Calculated properties

According to hybrid DFT (HSE06), the (10-11) surface of α-NaFeO2-type KBiSe₂ (half a plane of K termination above Se, from the bulk band edges) has an ionization energy of 4.7 eV. At the r2SCAN+rVV10 level, the (20-1) surface of monoclinic ordered GeSe₀.₅S₁.₅ (#8) (S termination above S and 2 Ge, from the bulk band edges) shows an ionization energy of 6.5 eV. According to hybrid DFT (HSE06), the (100) surface of cubic SiAs₄Se₈ (#216) (As₂Se₄ termination above Si, from the bulk band edges) has an ionization energy of 5.5 eV. According to DFT (r2SCAN), the (011) surface of weberite-type Ag₂ZnAlF₇ (F termination above F and 2 F, from the bulk band edges) has an ionization energy of 7.8 eV. At the hybrid DFT (HSE06) level, the (001) surface of Ag2FeSnS4 (I-42m) (ending in half a plane of Ag over 2 S, pattern: 2 of 2 that end so, from the bulk band edges) shows an ionization energy of 5.7 eV. At the hybrid DFT (HSE06) level, the (10-10) surface of bromellite (BeO) (BeO termination above BeO, from the bulk band edges) shows an ionization energy of 8.4 eV. At the DFT (r2SCAN) level, the (1-10) surface of triclinic InAsO₄·H₂O (#2) (H (out of H2O) termination above OH (out of H2O) and O, from the bulk band edges) shows an ionization energy of 7.9 eV. When WS2 (R3m) is measured, the ionisation energy is 5.74 eV (film, 1 layer). At the hybrid DFT (HSE06) level, the (0001) surface of tungstenite (WS₂) (#194) (S termination above W, from the bulk band edges) shows an ionization energy of 5.5 eV. At the r2SCAN+rVV10 level, the (100) surface of tetragonal K₂CaZr(C₂O₄)₄·8H₂O (#82) (O termination above O (out of 3 O), C, half a plane of H, C, 2 O (out of 3 O), O, 2 H, 2 O and O, from the bulk band edges) shows an ionization energy of 7.4 eV. According to r2SCAN+rVV10, the (100) surface of MgZnSe2 (Pmc21) (ending in ZnSe over MgSe, from the bulk band edges) has an ionization energy of 6.5 eV. According to DFT (r2SCAN), the (001) surface of CaP2O6 (P21/c) (ending in O over PO2 and O, from the bulk band edges) has an ionization energy of 9.8 eV. According to DFT (r2SCAN), the (100) surface of urusovite CuAlO(AsO₄) (Cu termination above O, from the bulk band edges) has an ionization energy of 7.8 eV. According to DFT (r2SCAN), the (110) surface of monoclinic Cu₂CdSiTeS₃ (#8) (half a plane of Cd termination above Te, from the bulk band edges) has an ionization energy of 4.6 eV. At the DFT (r2SCAN) level, the (001) surface of pyroxene-type BiGaO₃ (half a plane of O termination above Ga, from the bulk band edges) shows an ionization energy of 6.6 eV. According to hybrid DFT (HSE06), the (100) surface of cubic ordered In₀.₈₇₅Al₀.₁₂₅As (#216) (half a plane of In termination above 4 As, from the bulk band edges) has an ionization energy of 4.9 eV. At the hybrid DFT (HSE06) level, the (11-1) surface of monoclinic ordered Hf₀.₅Zr₀.₅O₂ (#14) (O termination above HfZrO₂, from the bulk band edges) shows an ionization energy of 8.4 eV. At the hybrid DFT (HSE06) level, the (100) surface of monoclinic Zn₂MnTa₂O₈ (#15) (Zn termination above O, from the bulk band edges) shows an ionization energy of 5.5 eV. At the hybrid DFT (HSE06) level, the (110) surface of monoclinic CuZnF₄ (#15) (F termination above half a plane of Cu and F, from the bulk band edges) shows an ionization energy of 9.3 eV. According to DFT (r2SCAN), the (100) surface of cubic ThPtSn (#216) (half a plane of Pt termination above ThSn, from the bulk band edges) has an ionization energy of 4.2 eV. According to r2SCAN+rVV10, the (010) surface of orthorhombic BaSrZnAs₂ (#36) (Ba termination above As, from the bulk band edges) has an ionization energy of 2.5 eV. At the r2SCAN+U level, the (001) surface of Sn2MoO6 (P42/mnm) (ending in SnO2 over MoO2, from the bulk band edges) shows an ionization energy of 5.1 eV. At the hybrid DFT (HSE06) level, the (111) surface of monoclinic Ba₂BiTaO₆ (O termination above O and O, from the bulk band edges) shows an ionization energy of 5.3 eV. According to hybrid DFT (HSE06), the (011) surface of orthorhombic Gd₅Y₃O₁₂ (#24) (GdO₃ termination above GdY, GdO₃ and O, from the bulk band edges) has an ionization energy of 5.6 eV. At the r2SCAN+rVV10 level, the (20-1) surface of Cu2Ga2Te3S (C2) (ending in Cu over S, from the bulk band edges) shows an ionization energy of 5.0 eV. At the hybrid DFT (HSE06) level, the (010) surface of orthorhombic ordered CdTe₀.₇₅Se₀.₂₅ (#25) (CdTe termination above CdTe and CdTe, from the bulk band edges) shows an ionization energy of 5.7 eV. At the r2SCAN+U level, the (10-1) surface of monoclinic CrV₃O₉ (#15) (O termination above O, from the bulk band edges) shows an ionization energy of 8.9 eV. At the hybrid DFT (HSE06) level, the (11-1) surface of MoSi2O6 (C2/c) (ending in O over Si, from the bulk band edges) shows an ionization energy of 7.5 eV. According to r2SCAN+rVV10, the (001) surface of orthorhombic LiSrBi (#62) (Sr termination above Bi, from the bulk band edges) has an ionization energy of 2.3 eV. According to hybrid DFT (HSE06), the (11-20) surface of rhombohedral CsIO₃ (#160) (O termination above CsIO, from the bulk band edges) has an ionization energy of 6.9 eV. According to DFT (r2SCAN), the (10-10) surface of hexagonal WSi₂ (#180) (2 Si termination above Si, from the bulk band edges) has an ionization energy of 4.5 eV. According to hybrid DFT (HSE06), the (110) surface of cubic antiperovskite Mg₃SbN (half a plane of Mg termination above MgSbN, from the bulk band edges) has an ionization energy of 3.3 eV. At the r2SCAN+U+rVV10 level, the (110) surface of triclinic C₂₀H₂₈CoNa₂O₂₆ (#2) (HO₃ termination above CH₅O, from the bulk band edges) shows an ionization energy of 6.2 eV.